K2AgTaS4 (Fddd): calculated and measured properties

Volume
- calculated, PET-OMat-S (machine-learned potential): 29.17 Å³/atom
- calculated, PET-MAD-S 1.6 (machine-learned potential): 27.9 Å³/atom
- calculated, GGA-PBE: 29.19 Å³/atom
- calculated, GGA-PBEsol: 26.79 Å³/atom
- calculated, r²SCAN: 28.06 Å³/atom
- calculated, r²SCAN+rVV10: 27 Å³/atom
- calculated, HSEsol: 27.39 Å³/atom
- calculated, revPBE: 31.18 Å³/atom
- experiment: 27.69 Å³/atom (diffraction)